CdZnTe₂ (P3m1)
functional: PW91
hole mass (harmonic mean over directions): 0.186 m_e

titanium aluminum carbide 312 MAX phase, -1.5% biaxial strain parallel to (0001)
functional: DFT-PBEsol
lattice constant a: 3.005 Å
lattice constant c: 18.64 Å
density: 4.432 g/cm³
mean distance to the nearest neighbour: 2.203 Å
shortest distance from C to its first shell of neighbours: 2.046 Å
longest distance from C to its first shell of neighbours: 2.160 Å
experiment: unstrained Ti3AlC2 (312 MAX phase, P63/mmc): density = 4.2 g/cm³; unstrained Ti3AlC2 (P63/mmc): a = 3.079, c = 18.589 Å (polycrystal, Rietveld refinement)

SnTe (P63/mmc), started as NiAs type
functional: PET-OMAD-S (machine-learned potential)
bulk modulus: 38 GPa
experiment: SnTe (Fm-3m): bulk modulus = 37.8 GPa (isotropic average of measured elastic constants)

Ga₅AlN₆ (P3m1), -3.6% biaxial strain parallel to (10-10)
functional: DFT-r2SCAN
static dielectric constant: 9.1

In₄S₅Se (C2), ε_biax = +2.4% in the (010) plane, all other strains zero
functional: SevenNet-0+D3(BJ) (machine-learned potential)
energy relative to the unstrained cell: 11.19 meV/atom
mean in-plane stress, positive in tension: 3.099 GPa

Hf₃ZrO₈ (Cmmm)
functional: PBE0@PBE
calculated band gap: 6.11 eV

KMnH₃ (Pm-3m)
functional: DFT (LDA)
remark: doubtful
density of states within about 0.2 eV of the Fermi level: 0.404 states/eV per atom
spin polarisation near the Fermi level: -65.43 %

wurtzite GaN (P63mc), +2.4% biaxial strain in the (11-20) plane
functional: Tersoff (force field)
energy relative to the unstrained cell: 14.68 meV/atom
mean in-plane stress, positive in tension: 8.436 GPa

PbGe (P63mc)
functional: MACE-MPA-0 (machine-learned potential)
lowest optical phonon at the zone centre (negative if imaginary): 28.68 cm⁻¹

Zr2CSn MAX phase (P63/mmc), +1.5% biaxial strain in the (0001) plane, other dimensions held
functional: DFT-PBEsol
calculated band gap: 0.00 eV

HfSi₂N₄ (Imma), cell parameters taken from GeSi₂N₄
functional: r2SCAN+rVV10
hole mass (harmonic mean over directions): 0.619 m_e

Au₂NiSn (Fm-3m)
functional: DFT-PBEsol
density of states within about 0.2 eV of the Fermi level: 0.589 states/eV per atom
mean Fermi velocity: 5.939 10⁵ m/s

TaWO₄ (P-42₁m), +1.5% axial strain in the [100] direction
functional: PET-OMat-S (machine-learned potential)
energy relative to the unstrained cell: 1.073 meV/atom
uniaxial stress, positive in tension: 1.863 GPa

CuInW₂O₈ (P2), +1% axial strain in the [001] direction
functional: DFT-PBE
volume: 12.1 Å³/atom
experiment: unstrained CuInW2O8 (C2/c): volume = 11.68 Å³/atom (diffraction)

SnHgS₂ (P4/mmm)
functional: DFT-PBE
remark: doubtful: it includes the strain energy of another functional's geometry
formation energy: -0.22 eV/atom

Cd₂SSe (P3m1), -1.2% biaxial strain parallel to (0001)
functional: Stillinger-Weber (force field)
energy relative to the unstrained cell: 2.996 meV/atom
mean in-plane stress, positive in tension: -1.554 GPa

Sr2SnS4 (Ama2), +2.4% biaxial strain in the (010) plane, other dimensions held
functional: WC
calculated band gap: 2.32 eV

MgZnO2 (P3m1)
functional: BLYP
bulk modulus: 115 GPa

V₂O₂Se (I4₁md), at a pressure of 3 GPa
functional: DFT-PBEsol
change in volume: -7.190 %

ZrRu₃C (Pm-3m)
functional: optB86b-vdW
volume: 13.5 Å³/atom

ThHf₂O₆ (C2/c), cell parameters taken from ThTi₂O₆
functional: DFT-PBEsol
mean electronic relative permittivity: 4.904
long-wavelength refractive index (mean over directions): 2.215

KAg₄In₆ (P-6m2)
functional: DFT-r2SCAN
formation energy: -0.12 eV/atom

wurtzite silicon carbide, ε_biax = +1.5% in the (0001) plane, all other strains zero
functional: PET-OMat-S (machine-learned potential)
remark: without LO-TO splitting
highest zone-center phonon frequency: 790 cm-1
experiment: unstrained SiC (3-layer polytype, F-43m): highest zone-centre phonon = 795 cm⁻¹ (Raman)

Pb₃SnC₂ (P-3m1)
functional: PET-OMat-S (machine-learned potential)
remark: doubtful: it relaxed to a cell whose proportions differ from the given one's by over 8%
lowest optical phonon at the zone centre (negative if imaginary): -25.84 cm⁻¹

HfMoN₂ (P-3m1), +3% biaxial strain parallel to (0001)
functional: PET-OMat-S (machine-learned potential)
energy relative to the unstrained cell: 20.12 meV/atom
mean in-plane stress, positive in tension: 9.268 GPa

SnGe (R3m), +1.6% biaxial strain parallel to (0001)
functional: DFT-PBEsol
strain normal to the (0001) plane: -0.909 %

Si₂AsP, freestanding sheet
functional: revTPSS
remark: doubtful
electron affinity: 3.95 eV

Ga5AlAs6 (R3)
functional: DFT-PBE
density: 4.825 g/cm³
mean distance to the nearest neighbour: 2.482 Å
lattice constant a: 7.011 Å
lattice constant c: 20.01 Å
mean distance from the As site to its 4 nearest neighbours: 2.486 Å

W2GeSi3 (Cmmm), -3% uniaxial strain along [100]
functional: DFT-PBEsol
longest distance from W to its first shell of neighbours: 2.675 Å
mean transverse strain: 0.655 %

ScInGaN₃ (P3m1)
functional: DFT-PBEsol
lattice constant a: 3.167 Å
lattice constant c: 7.641 Å
density: 6.791 g/cm³
mean distance to the nearest neighbour: 2.206 Å

YScB₂S₆ (R-3)
functional: DFT-r2SCAN
mean electron effective mass: 1.00 m_e

HfZr₃S₈ (Pmmm)
functional: DFT-r2SCAN
volume: 20.3 Å³/atom